Computed values

We ran DFT-r2SCAN on ZrO (Pm-3m) and found that its calculated density is 6.28 g/cm3, its signed distance to the hull of all other phases (positive above) is 231 meV/atom, its cohesive energy of the solid is 6.94 eV/atom and its total DOS at the Fermi energy is 0.78 per eV per atom.
We ran DFT-r2SCAN on the (110) surface of ZrRhBi (F-43m) and found that its surface energy is 1.5 J/m2.
We ran r2SCAN+rVV10 on Au3TaSe4 (P-43m) and found that its heat of formation is -0.3 eV/atom.
When CuNOF6 (C2, monoclinic) is calculated with r2SCAN+U+rVV10, the heat of formation is -0.9 eV/atom.
When MoTe2 (P6_3/mmc, hexagonal) is calculated with HSE06+D3 (remark: without LO-TO splitting), the top zone-centre optical mode is 314 cm^-1. When it is measured, the highest zone-centre phonon is 290 cm⁻¹ (micro-Raman).
We ran isotropic Eliashberg theory in r2SCAN on CaYTe2 (P4/nmm, tetragonal) and found that its r2SCAN-based critical temperature within the isotropic Migdal–Eliashberg formalism is 2.0 K.
When ordered MnGa0.5Al0.5Si (P4mm, tetragonal) is calculated with HSEsol, the calculated bandgap energy is 1.6 eV.
We ran r2SCAN, with independent particles on YGaGe (Cmcm, orthorhombic) and found that its film extinction coefficient at 365 nm is 3.26 and its film RI at 365 nm is 2.33.
We ran Boltzmann equation in PET-MAD, on a structure that the potential relaxed and DFT didn't on GeSi2N4 (P21/m) (temperature: 300) and found that its off-diagonal fraction κ_OD/κ_L at 300 K (phonon Boltzmann transport, MLFF) is 0.00 %, its fraction of the scattering of heat-carrying phonons arising from four-phonon (4ph) processes at 300 K in a Boltzmann transport calculation with a machine learning interatomic potential (MLIP) is 3.0 %, its phonon mean free path at which the normalized cumulative κ_L reaches 0.5 (BTE with an MLFF, T = 300 K) is 204.7 nm, its 300 K lattice thermal conductivity (LTC) along a from the Peierls–Boltzmann equation using a machine-learned potential is 57.98 W/(m K), its MLIP-based phonon thermal conductivity in the b direction at 300 K from Boltzmann transport theory is 151.12 W/(m K) and its lattice thermal conductivity along the c axis at 300 K (BTE, MLIP) is 54.39 W/(m K).
We ran DFT-r2SCAN on Rb3Zn4As4I (P4/mmm) and found that its net magnetization is 0.0 μ_B/atom.
We ran DFT-r2SCAN on KSbO3 (Cmcm) and found that its bulk modulus K is 100 GPa.
We ran r2SCANh on GeSi4As4 (I-4, tetragonal) and found that its net magnetization is 0.0 μ_B/atom.
When TiSe5 (P2_1/m, monoclinic) is calculated with r2SCAN+D4, the T_vis (daylight, 10 nm thick film) is 45 %, the spectral width of the hyperbolic region is 0.00 eV, the chroma in the L*a*b* color space is 8, the lightness in CIE L*a*b* colour space is 70, the color coordinate a* is 3 and the CIE b* is 8.
When Na3CaCrRe3B8P16 (R3m) is calculated with DFT-HSE06, the heat of formation is -0.4 eV/atom.
We ran DFT-HSE06 on Hg2As3P (Cm) and found that its calculated bandgap energy is 0.0 eV.
When WBO3 (R-3c, rhombohedral) (temperature: 300, grain: 20) is calculated with Boltzmann equation in r2SCAN+U, the mean relative phonon linewidth at 300 K (BTE, r2SCAN+U) is 0.60 % and the coherence fraction κ_C/κ_L at 300 K (r2SCAN+U, BTE) is 1.00 %.